Calculated properties

C4O6 in P21/c
functional: rVV10
density: 2.147 g/cm³
mean distance to the nearest neighbour: 1.290 Å
lattice constant a: 4.727 Å
lattice constant b: 5.834 Å
lattice constant c: 9.074 Å
β of the conventional cell: 117.1 °

Lu4CTe3 in Cmmm, #65
functional: r2SCAN
density of states within about 0.2 eV of the Fermi level: 0.299 states/eV per atom

Ta7Co6 mu phase, +1% biaxial strain in the (0001) plane, other dimensions held
functional: PBEsol
density of states within about 0.4 eV of the Fermi level: 1.049 states/eV per atom
energy relative to the unstrained cell: 4.728 meV/atom
mean in-plane stress, positive in tension: 5.515 GPa

Zr6SiSb2 in P-62m, #189
functional: WC
theoretical band gap: 0.00 eV

Co2Rh3Al3 intermetallic in P4/mmm, #123
functional: PBEsol
lowest optical phonon at the zone centre (negative if imaginary): 101.3 cm⁻¹

D019 Ni3In, +4.5% biaxial strain in the (0001) plane
functional: LDA
theoretical band gap: 0.00 eV
measured: unstrained Ni3In (P63/mmc): band gap = 0 eV (a metal, no gap)

Cu2MgCl4 (copper magnesium chloride) in Aem2, #39
functional: HSE06
theoretical smallest direct gap: 2.928 eV

YRu3AlSn in P6/mmm
functional: PBEsol
density of states within about 0.4 eV of the Fermi level: 1.106 states/eV per atom
energy relative to the P-6m2 order: 1.985 meV/atom

Nb2SbO7F in Cmmm
functional: PBEsol
volume: 12.0 Å³ per atom

AlBN2 in P3m1
functional: LAK
hole mass (harmonic mean over directions): 0.770 m_e

CaPAsO6 in P312, #149
functional: r2SCAN
volume: 10.8 Å³ per atom

Ba2Cu2Cd2O5 (barium copper cadmium oxide) in C2/m, #12
functional: SevenNet-0 (machine-learned potential)
energy of formation: -1.39 eV per atom

Mg4S2SeTe in P3m1
functional: r2SCAN
energy of formation: -1.42 eV per atom

VTe2 in P63mc
functional: r²SCAN+SOC
density of states within about 0.2 eV of the Fermi level: 0.624 states/eV per atom
largest spin moment on one atom: 1.575 μB
largest orbital moment on one atom, in size: 0.052 μB

Cu3AlGa2Te6 (copper aluminum gallium telluride) in Cm, #8, Cm order with 33% unlike pairs
functional: PBEsol
energy of formation: -0.18 eV per atom

Co2NiCu3Sn2 intermetallic in Pm, #6, +1% uniaxial strain along [001], other dimensions held
functional: SOGGA11
theoretical band gap: 0.00 eV

Au2Al2SeS3 in C2, #5
functional: HSE06
theoretical smallest direct gap: 2.615 eV
hole mass (harmonic mean over directions): 0.790 m_e

Fe3Ni5 intermetallic in P4/mmm, #123, at 6 GPa
functional: PBEsol
volume: 10.4 Å³ per atom

Sc3CoAg2 in P4/mmm, +0.75% biaxial strain in the (001) plane
functional: PET-OMat-S (machine-learned potential)
energy relative to the unstrained cell: 0.520 meV/atom
mean in-plane stress, positive in tension: 0.604 GPa

AuS (gold sulfide) in C2/m, #12
functional: N12-SX
theoretical smallest direct gap: 2.055 eV

PbS (lead sulfide) in P63mc, #186, +2% biaxial strain in the (0001) plane, other dimensions held
functional: r²SCAN+rVV10
mean distance to the nearest neighbour: 2.701 Å
shortest distance from Pb to its first shell of neighbours: 2.701 Å
longest distance from Pb to its first shell of neighbours: 2.702 Å

Y6UO12 (yttrium uranium oxide) in R-3, #148
functional: r²SCANh
theoretical smallest direct gap: 3.197 eV

MgCuSTe in P4/mmm, #123, at 4.5 GPa
functional: AM05
volume: 18.6 Å³ per atom

In2Zr2Se3S3 in Pm, #6, +3% biaxial strain in the (001) plane
functional: r2SCAN
longest distance from Se to its first shell of neighbours: 2.843 Å
strain normal to the (001) plane: -0.362 %